DFT results

When ZnSe (Fm-3m) is calculated with LDA, the density is 6.803 g/cm³, the mean distance to the nearest neighbour is 2.602 Å, the lattice constant a is 5.204 Å and the shortest distance from Zn to another atom is 2.602 Å. In experiments on ZnSe (F-43m), the density is 5.3 g/cm³ (polycrystal, hot-pressed).

We ran PET-OMAD-S (machine-learned potential) on SnGe4SSe4 (C2/m) (remark: without LO-TO splitting) and found that its top optical phonon is 181 cm-1.

We ran PBEsol on Ga2AlP3 (I-4m2) (ε_biax = +1.5% in the (001) plane) and found that its computed band gap is 1.31 eV.

When Cs2FCl (R-3m) (+1.2% biaxial strain in the (0001) plane) is calculated with PBEsol (remark: without LO-TO splitting), the top optical phonon is 169 cm-1.

When BaSrAl7Ge (P4mm) (ε_biax = +3% in the (001) plane) is calculated with PET-OMat-S (machine-learned potential), the volume is 23.6 Å³/atom.

We ran revTPSS on LaInSTe (R3m) (remark: doubtful: it includes the strain energy of another functional's geometry) and found that its energy of formation is -1.22 eV/atom.

When Bi2Se3 (Pnma) is calculated with LDA, the mean electron mass is 0.15 m_e. Measurements on Bi2Se3 (trigonal, R-3m) find an electron mass of 0.15 m_e (density-of-states).

When TiSSe (P-6m2) (P-6m2 order with 50% unlike pairs) is calculated with PBE+D3(BJ), the energy of formation is -1.13 eV/atom.

We ran PBEsol on Co6TiSiGe5 (P6mm) (at 10 GPa) and found that its volume is 11.8 Å³/atom.

When Hf6AlSiC4 (P-6m2) is calculated with PET-MAD-S 1.6 (machine-learned potential), the lowest optical phonon at the zone centre (negative if imaginary) is 44.72 cm⁻¹.

When Cu2InAlTe4 (I-4) is calculated with SevenNet-l3i5+D3(BJ) (machine-learned potential), the energy of formation is -0.23 eV/atom.

When CaBe2CS (P3m1) (ε_biax = +3.6% in the (0001) plane) is calculated with revPBE, the volume is 14.1 Å³/atom.

When Au2PtSnO4 (P-3m1) is calculated with PW91, the computed band gap is 0.00 eV.

When ZrSiO4 (P-4m2) is calculated with GW (G0W0@PBEsol), the computed smallest direct gap is 3.813 eV.

We ran rVV10 on Bi8Te9 (R-3m) (-2% biaxial strain in the (0001) plane) and found that its energy relative to the unstrained cell is 5.536 meV/atom and its mean in-plane stress, positive in tension is -1.244 GPa.

When HfTa2NbO8 (Imm2) is calculated with r2SCAN, the lattice constant a is 6.804 Å, the lattice constant b is 6.939 Å, the lattice constant c is 6.088 Å, the density is 8.796 g/cm³, the mean distance to the nearest neighbour is 2.014 Å and the shortest distance from Nb to its first shell of neighbours is 2.014 Å.

We ran MACE-MPA-0 (machine-learned potential) on VOS (Pmn21) (remark: doubtful: it relaxed to a cell whose proportions differ from the given one's by over 8%) and found that its volume is 15.3 Å³/atom.

We ran SevenNet-l3i5 (machine-learned potential) on B2 CoFe and found that its volume is 11.5 Å³/atom. As measured, it has a volume of 11.66 Å³/atom (diffraction).

When PbHfO2S (P4/mmm) (at 9 GPa) is calculated with LAK, the computed band gap is 2.09 eV.

We ran MACE-MPA-0 (machine-learned potential) on Be3MgS2Te2 (R3m) (remark: without LO-TO splitting) and found that its top optical phonon is 529 cm-1.

When wurtzite GaN (P63mc) (+1% biaxial strain in the (0001) plane) is calculated with PBEsol, the volume is 11.5 Å³/atom. Experimentally, unstrained GaN (P63mc) has a volume of 11.52 Å³/atom (diffraction).

When layered perovskite Sr2MoO4 (I4/mmm) (at 4 GPa) is calculated with PBE, the density of states within about 0.2 eV of the Fermi level is 0.337 states/eV per atom.

When HfWN (Cm) is calculated with PBE, the energy of formation is -0.78 eV/atom.

When GaB3N2As2 (Pmm2) is calculated with rVV10, the lowest optical phonon at the zone centre (negative if imaginary) is -256.7 cm⁻¹.